First-principles data

crystal, space group, case, functional, atomic volume [Å^3/atom], lab value
monoclinic Ti₂O₃F₂, "C2/c, monoclinic", -, PBE0, 11, -
C49 titanium digermanide, -, -, r2SCAN meta-GGA, 16, TiGe2 (Fddd): volume 15.97 Å³/atom (diffraction)
triclinic Li₈Al₁₆Nb₅V₃N₃₂, "P1, triclinic", -, SCAN, 11, -
rhombohedral Li₂TaSbO₆, "R3, rhombohedral", -, r2SCAN meta-GGA, 10, -
trigonal KBa₂CrNbReO₉, "P3m1, trigonal", -, r2SCAN meta-GGA, 13, -
trigonal SrZn₂N₂, "P-3m1, trigonal", -, HSE06 hybrid DFT, 13, -
hexagonal Ni₉In₇Ga₂, "P6/mmm, hexagonal", -, r2SCAN meta-GGA, 16, -
trigonal InBi₉Sb₂, "P-3m1, trigonal", -, r²SCAN+rVV10, 32, -
perovskite rubidium copper trifluoride, "I4/mcm, tetragonal", -, r2SCAN meta-GGA, 14, -
AcPaO4, R-3m, -, r2SCAN meta-GGA, 15, -
triclinic Ca₂PbGe₃O₉, "P-1, triclinic", non-spin-polarized, r2SCAN meta-GGA, 14, -
monoclinic dinickel trioxide, "C2/m, monoclinic", -, r²SCAN+U, 10, -